DFT results

## Ba3PdO4 (R-3c)
PBEsol results
DOS near E_F (about ±0.4 eV): 0.693 states/eV per atom

## HfCuPb intermetallic (Pnma, no. 62), ε_biax = +2% in the (100) plane, all other strains zero
WC results
DOS near E_F (about ±0.4 eV): 0.542 states/eV per atom

## Sc7Ge2Te2 (Imm2, no. 44)
PBEsol results
DOS near E_F (about ±0.4 eV): 1.023 states/eV per atom

## BaCaHg2Bi4 (Imma)
PBEsol results
remark: doubtful
DOS near E_F (about ±0.4 eV): 0.458 states/eV per atom

## Co3Pt5 intermetallic (Cmmm, no. 65), NSP calculation
r2SCAN results
DOS near E_F (about ±0.4 eV): 1.915 states/eV per atom

## WMo2Al8 (C2/m)
PBEsol results
DOS near E_F (about ±0.4 eV): 0.200 states/eV per atom

## W3TaS2Se4Te2 (P3m1, no. 156), P3m1-ordered, unlike-pair fraction 8%
rev-vdW-DF2 results
DOS near E_F (about ±0.4 eV): 0.212 states/eV per atom
energy per atom referenced to the P3m1-ordered phase with 0% unlike pairs: -4.648 meV per atom

## Fe14AlSn intermetallic (Cmmm, no. 65)
PBEsol results
DOS near E_F (about ±0.4 eV): 0.951 states/eV per atom
near-E_F spin polarization: -0.53 %
Hill-averaged shear modulus G_H: 83.94 GPa
Young's modulus E in the Hill approximation: 217.0 GPa
largest on-site spin moment: 2.396 μ_B
Poisson's ratio (Voigt–Reuss–Hill average): 0.293

## MnCdAl2 intermetallic (I4/mmm, no. 139)
HSE12s results
DOS near E_F (about ±0.4 eV): 0.269 states/eV per atom
largest on-site spin moment: 4.183 μ_B

## zirconium nickel silicide (Zr2Ni12Si7) (P-3, no. 147), biaxial ε_∥ = -1.2%, (11-20) plane
PBEsol results
DOS near E_F (about ±0.4 eV): 0.517 states/eV per atom
strain energy per atom: 3.265 meV per atom
⟨σ_∥⟩ (tension positive): -3.535 GPa

## VAu4 (C2/m)
HSE06 results
DOS near E_F (about ±0.4 eV): 0.229 states/eV per atom
largest on-site spin moment: 2.564 μ_B
experiment: VAu4 (I4/m): ordered moment = 1 μB (for V, pulsed-field magnetization)

## Co2PdFe9 intermetallic (P4/mmm, no. 123)
r2SCAN results
DOS near E_F (about ±0.4 eV): 0.488 states/eV per atom
near-E_F spin polarization: -48.00 %
largest on-site spin moment: 2.911 μ_B

## Ta8Ru3Zn intermetallic (P4/mmm, no. 123), 8 GPa
r2SCAN+SOC results
DOS near E_F (about ±0.4 eV): 0.687 states/eV per atom

## ordered Hf0.5Zr0.5TiPd (I4/mmm, no. 139), I4/mmm-ordered, unlike-pair fraction 80%
BEEF-vdW results
DOS near E_F (about ±0.4 eV): 0.790 states/eV per atom

## PuIn2 intermetallic (Cmmm, no. 65), biaxial ε_∥ = +1.5%, (100) plane
PBEsol+SOC results
remark: not the ground state
DOS near E_F (about ±0.4 eV): 1.958 states/eV per atom
largest on-site spin moment: 4.770 μ_B
magnitude of the largest atomic orbital magnetic moment: 2.377 μ_B

## iron nitride (Fe3N2) (I4/mmm, no. 139), NSP calculation
MS-B86bl results
DOS near E_F (about ±0.4 eV): 1.452 states/eV per atom
energy difference E − E(FM start): 358.9 meV per Fe atom